DFT results

At the HSE06@PBE level, ordered Ge0.3Si0.7 (Imm2) (biaxially strained by -1.5% in the (001) plane) shows a calculated minimum direct band gap of 1.512 eV.
According to HSE06@PBE, CsYCdSe3 (Cmcm) (under +1.2% shear between [010] and [001]) has a calculated minimum direct band gap of 3.067 eV. Measurements on CsYCdSe3 (Cmcm) find an optical gap of 2.54 eV (for light along the 11.1 Å axis, at an unstated temperature, by optical absorption, on a single crystal).
According to PBEsol, aluminum arsenide (AlAs) ((111) biaxial strain, ε∥ = +2%, ε⊥ = 0) has a calculated minimum direct band gap of 1.481 eV. As measured, unstrained AlAs (zincblende, F-43m) has a smallest direct gap of 3.0 eV.
At the HSE06 level, orthorhombic silicon disulfide shows a calculated minimum direct band gap of 4.171 eV.